monoclinic NpNbO4 [C2/c]
functional: r2SCAN+U
mean atomic volume: 13 Å^3/atom

orthorhombic CuMnSbS4 [Imma]
functional: r²SCAN
mean atomic volume: 20 Å^3/atom

tetragonal Ti10AuSb5 [I422]
functional: r²SCAN
mean atomic volume: 18 Å^3/atom

hexagonal Ag3Au3Zn10 [P-62m]
functional: r²SCAN
mean atomic volume: 16 Å^3/atom

tetragonal TiCoRuZn [P4mm]
functional: r²SCAN
mean atomic volume: 13 Å^3/atom

trigonal PrGdAg2O4 [P-3m1]
functional: r²SCAN
mean atomic volume: 18 Å^3/atom

orthorhombic Y3ScSi2 [Immm]
functional: r²SCAN
mean atomic volume: 24 Å^3/atom

monoclinic VCl3·6H2O [P2_1/c]
functional: r2SCAN+U+rVV10
mean atomic volume: 10 Å^3/atom

Sc2RhSi [Amm2]
functional: r²SCAN
mean atomic volume: 18 Å^3/atom

Rb(HF)(H2PO4) [Pna21]
functional: r²SCAN
mean atomic volume: 12 Å^3/atom
measured: volume = 12.49 Å³/atom (diffraction)

triclinic C20H34N4O8Pd [P-1]
functional: r2SCAN+rVV10
mean atomic volume: 8 Å^3/atom

orthorhombic Cu5AlSi2 [Pbam]
functional: r²SCAN
mean atomic volume: 12 Å^3/atom

monoclinic C9H12N4O [P2_1]
functional: r2SCAN+rVV10
mean atomic volume: 9 Å^3/atom

SrGa2Si2 [P-3m1]
functional: r²SCAN
mean atomic volume: 22 Å^3/atom

orthorhombic Y3MgRuIr2Zn2 [Amm2]
functional: r²SCAN
mean atomic volume: 19 Å^3/atom

triclinic C15H10F3N5O2 [P-1]
functional: r2SCAN+rVV10
mean atomic volume: 10 Å^3/atom

trigonal Y3SeBr7 [P3m1]
functional: r2SCAN+rVV10
mean atomic volume: 33 Å^3/atom

Cs4H2BrF [Imma]
functional: r2SCAN+rVV10
mean atomic volume: 34 Å^3/atom

monoclinic Mg2Ge3O8 [C2/m]
functional: r²SCAN
mean atomic volume: 10 Å^3/atom

ErCoGe [Pnma]
functional: r²SCAN
mean atomic volume: 17 Å^3/atom

tetragonal Co2Zn [I4/mmm]
functional: r²SCAN
mean atomic volume: 12 Å^3/atom

monoclinic Cs2(O2)Cl [C2/m]
functional: r2SCAN+rVV10
mean atomic volume: 26 Å^3/atom

K2LaBiTe4 [P2/m]
functional: r2SCAN+rVV10
mean atomic volume: 37 Å^3/atom

rhombohedral Sc2Ni15Cu2 [R-3m]
functional: r²SCAN
mean atomic volume: 12 Å^3/atom